DFT results

| Compound | Space group | Case | Functional | Remark | Result | lab value |
|---|---|---|---|---|---|---|
| orthorhombic Ti2CaSrO6 | Cmcm | biaxially strained by -1.5% in the (010) plane | PET-MAD-S 1.6 (machine-learned potential) | - | volume 11.3 Å³/atom | - |
| hexagonal ordered Ge0.5Si0.5C | P6_3mc | lattice fixed to that of TiSiC2 | HSE03 | - | calculated band gap 2.56 eV | - |
| hexagonal MoHfN2 | P-6m2 | 5 GPa | r2SCAN meta-GGA | - | lattice constant a 2.930 Å; lattice constant c 5.773 Å; density 11.70 g/cm³; mean distance to the nearest neighbour 2.191 Å; shortest distance from Hf to its first shell of neighbours 2.293 Å; longest distance from Hf to its first shell of neighbours 2.293 Å | - |
| perovskite NiKF3 | Pm-3m | biaxially strained by -0.8% in the (001) plane | RPBE | doubtful; without LO-TO splitting | highest zone-center phonon frequency 391 cm-1 | unstrained NiKF3 (Pm-3m): highest zone-centre phonon = 447.5 cm⁻¹ (infrared reflectivity fit) |
| hexagonal MoZrN2 | P-6m2 | - | PET-OMat-S (machine-learned potential) | - | formation energy -0.90 eV/atom | - |
| SnSi3C4 | Amm2 | +0.8% uniaxial strain along [100] | DFT-LDA | - | hole mass (harmonic mean over directions) 0.464 m_e | - |
| Sr2PbTiO6 | I4/m | - | DFT (PBE) | - | mean electron effective mass 0.39 m_e | - |
| Mo4SeTe7 | P3m1 | -1% uniaxial strain along [1-100] | rev-vdW-DF2 | - | lattice constant a 3.493 Å; lattice constant c 28.01 Å; density 7.559 g/cm³; mean distance to the nearest neighbour 2.701 Å; shortest distance from Mo to its first shell of neighbours 2.569 Å; longest distance from Mo to its first shell of neighbours 2.743 Å | - |
| orthorhombic SnHfO4 | Cmmm | biaxially strained by +2% in the (001) plane | DFT (PBE) | - | energy relative to the unstrained cell 9.429 meV/atom; mean in-plane stress, positive in tension 5.764 GPa | - |
| LaSb2As3 | P-6m2 | - | PET-OMAD-S (machine-learned potential) | without LO-TO splitting | highest zone-center phonon frequency 178 cm-1 | - |
| rhombohedral Al10MoNb | R-3 | - | PET-OMat-S (machine-learned potential) | - | bulk modulus 106 GPa | - |
| monoclinic BiInScLaO6 | Pm | - | DFT (PBEsol) | - | density 6.859 g/cm³; mean distance to the nearest neighbour 2.115 Å; lattice constant a 5.329 Å; lattice constant b 3.531 Å; lattice constant c 7.783 Å; β of the conventional cell 93.55 ° | - |
| orthorhombic Zn2MgO3 | Cmc2_1 | uniaxial strain ∥ [010]: -3% | rigid-ion Morse (force field) | - | volume 11.7 Å³/atom | - |
| tetragonal Pb2IrMnY2 | P-4m2 | - | DFT (PBEsol) | - | formation energy -0.31 eV/atom | - |
| triclinic SnCdSiGeO7 | P1 | uniaxial strain ∥ [010]: +2.4% | mBJ | - | calculated smallest direct gap 4.415 eV | - |
| eta-Cu2In | P63/mmc | - | DFT (PBEsol) | - | density 9.118 g/cm³; mean distance to the nearest neighbour 2.570 Å; lattice constant a 4.387 Å; lattice constant c 5.286 Å; mean distance from the Cu site to its first shell of neighbours 2.784 Å | a = 4.294, c = 5.233 Å (powder X-ray diffraction) |